{"formula": "hexagonal Pd2Si (palladium silicide)", "sg": "P-62m, #189", "xc": "HSEsol", "ΔEf [eV/atom]": -0.9, "observed": "formation enthalpy -240.2 kJ/mol, or -0.8297 eV/atom"}
{"formula": "RTP (rubidium titanyl phosphate)", "xc": "LDA", "average volume per atom [Å³/atom]": 13, "observed": "volume 13.91 Å³/atom (293 K, diffraction)"}
{"formula": "triclinic WOF4 (tungsten oxytetrafluoride)", "sg": "P-1, #2", "xc": "r²SCAN+rVV10", "a [Å]": 4.915, "lattice constant b [Å]": 8.484, "length of lattice vector c [Å]": 8.504, "unit cell angle ∠(b, c) [degrees]": 112.67, "lattice parameter β [degrees]": 94.30, "interaxial angle gamma [degrees]": 94.47}
{"formula": "inverse spinel nickel ferrite", "sg": "Imma, #74", "xc": "RPBE", "G_iso [GPa]": 59.9, "E (polycrystalline average) [GPa]": 160, "isotropic Poisson's ratio": 0.333, "observed": "NiFe2O4 (Fd-3m): shear modulus 73.4 GPa (polycrystal, 298 K), Young's modulus 180 GPa, Poisson's ratio 0.327 (polycrystal, 298 K)"}
{"formula": "rhombohedral Ni3TeO6 (nickel orthotellurate)", "sg": "R3, #146", "xc": "vdW-DF3-opt2", "average volume per atom [Å³/atom]": 10, "observed": "volume 10.34 Å³/atom (diffraction)"}
{"formula": "orthorhombic TlHgCl3", "sg": "Pnma, #62", "case": "geometry optimized at the r²SCAN+rVV10 level", "xc": "G0W0 from HSE06", "computed VBM–CBM gap [eV]": 4.6, "observed": "band gap 2.74 eV (single crystal, 292 K, optical absorption edge)"}
{"formula": "wurtzite zinc oxide", "sg": "P63mc, #186", "xc": "BEEF-vdW", "G_iso [GPa]": 42.8, "E (polycrystalline average) [GPa]": 115, "isotropic Poisson's ratio": 0.344, "elastic tensor component C11 [GPa]": 185, "elastic tensor component C12 [GPa]": 100, "elastic tensor component C13 [GPa]": 86.0, "observed": "shear modulus 44.2 GPa (zincite, polycrystal, 298 K, 99% dense, ultrasonic interferometry), Young's modulus 122 GPa (hexagonal, polycrystal, 293 K), Poisson's ratio 0.358 (single crystal), C11 210 GPa (single crystal), C12 121.1 GPa (zincite, single crystal, 298 K), C13 105.1 GPa (single crystal, 300 K)"}
{"formula": "demicheleite-(I) (bismuth sulfoiodide)", "xc": "PBE0", "remark": "it relaxed far from the starting structure", "computed minimum direct energy gap [eV]": 3.32, "observed": "smallest direct gap 1.63 eV (room-temperature photoluminescence peak)"}
{"formula": "m-hafnium oxide", "case": "at the r²SCAN equilibrium geometry", "xc": "an optimally tuned hybrid with spin-orbit coupling", "computed minimum direct energy gap [eV]": 6.46, "observed": "smallest direct gap 5.61 eV (monoclinic, powder, 300 K, diffuse reflectance)"}
{"formula": "cubic Co2TiGa", "sg": "Fm-3m, #225", "xc": "LDA", "average volume per atom [Å³/atom]": 12, "observed": "volume 12.47 Å³/atom (diffraction)"}
{"formula": "monoclinic Na2CdGe2S6", "sg": "Cc, #9", "xc": "SCAN", "ΔEf [eV/atom]": -0.8}
{"formula": "monoclinic Pb2Nb2O3(SeO3)4", "sg": "C2/c, #15", "xc": "LDA", "a [Å]": 26.401, "lattice constant b [Å]": 6.853, "length of lattice vector c [Å]": 7.527, "lattice parameter β [degrees]": 93.79}
{"formula": "FeB-type titanium monoboride", "xc": "BEEF-vdW, with its ensemble's spread", "ΔEf [eV/atom]": -0.8, "observed": "formation enthalpy -160 kJ/mol, or -0.829 eV/atom (298 K)"}
{"formula": "MgFe2O4", "sg": "Imma", "xc": "r²SCAN+U", "remark": "without LO-TO splitting", "highest phonon wavenumber at q = 0 (without LO–TO splitting) [cm-1]": 703}
{"formula": "tetragonal Cr5B3", "sg": "I4/mcm, #140", "xc": "r²SCAN+rVV10", "ΔEf [eV/atom]": -0.3, "observed": "formation enthalpy -248.9 kJ/mol (tetragonal, 298 K)"}
{"formula": "tetragonal HfAu2", "sg": "I4/mmm, #139", "xc": "HSE06", "net magnetic moment μ [μB per atom]": 0.0}
{"formula": "rhombohedral Ag5IO6 (silver orthoperiodate)", "sg": "R-3c, #167", "xc": "r²SCAN+rVV10", "computed VBM–CBM gap [eV]": 0.3, "observed": "band gap 1.4 eV (optical)"}
{"formula": "Bi2O2Se", "sg": "I4/mmm", "xc": "revPBE+D3", "average volume per atom [Å³/atom]": 18, "observed": "volume 18.49 Å³/atom (diffraction)"}
{"formula": "sphalerite zinc selenide", "xc": "BLYP", "highest Γ-point phonon frequency including LO-TO splitting [cm-1]": 223, "ωLO(Γ) [cm-1]": 223, "observed": "zone-centre LO phonon 246 cm⁻¹ (zincblende, infrared lattice spectra)"}
{"formula": "orthorhombic Cs2ZnSn3Se8", "sg": "P212121, #19", "xc": "PBEsol", "ΔEf [eV/atom]": -0.6}
{"formula": "face-centered cubic iridium", "xc": "LDA", "elastic tensor component C33 [GPa]": 673, "elastic tensor component C44 [GPa]": 293, "elastic tensor component C66 [GPa]": 293, "observed": "C44 256 GPa (single crystal, 300 K)"}
{"formula": "monoclinic gallium telluride", "xc": "AM05", "remark": "it relaxed far from the starting structure", "average volume per atom [Å³/atom]": 43, "observed": "volume 29.94 Å³/atom (diffraction)"}
{"formula": "B20 MnSi", "sg": "P213", "xc": "HSEsol", "spin magnetic moment of Mn [μB]": 3.14, "observed": "ordered moment 0.4 μB (cubic B20, for Mn, 0 K)"}
{"formula": "α-zirconium", "sg": "P63/mmc, #194", "xc": "LDA", "average volume per atom [Å³/atom]": 22, "observed": "volume 23.28 Å³/atom (diffraction)"}
{"formula": "c-boron arsenide", "xc": "rev-vdW-DF2", "a [Å]": 4.795, "observed": "a = 4.776 Å (zincblende, 298 K)"}
{"formula": "rhombohedral CrF3 (chromium(III) fluoride)", "sg": "R-3c, #167", "xc": "PBEsol", "a [Å]": 4.980, "length of lattice vector c [Å]": 13.154, "observed": "a = 4.986, c = 13.214 Å (time-of-flight neutron powder diffraction)"}
{"formula": "B2 TiRu", "sg": "Pm-3m", "xc": "rev-vdW-DF2", "a [Å]": 3.063, "observed": "a = 3.06 Å (CsCl type)"}
{"formula": "magnesite (magnesium carbonate)", "xc": "optB86b-vdW", "ΔEf [eV/atom]": -2.2, "observed": "formation enthalpy -1095.8 kJ/mol (298 K)"}
{"formula": "β-NaFeO2-type lithium thiogallate", "xc": "r²SCANh", "computed minimum direct energy gap [eV]": 4.33, "observed": "band gap 4.15 eV (orthorhombic Pna21, single crystal, optical absorption)"}
{"formula": "L12 Mn3Ir", "sg": "Pm-3m, #221", "xc": "rVV10", "ΔEf [eV/atom]": -0.2}
{"formula": "B2 HfRh", "xc": "rev-vdW-DF2", "longitudinal acoustic velocity (vL) [km/s]": 4.02, "shear wave velocity [km/s]": 1.32, "Debye temperature (ΘD) [K]": 162, "observed": "HfRh (phase not stated): Debye temperature 270 K (calorimetric, annealed 3 h at 1600 °C, low-temperature specific heat)"}
{"formula": "hübnerite (manganese tungstate)", "xc": "revPBE", "remark": "in its own antiferromagnetic order", "net magnetic moment μ [μB per atom]": 0.0}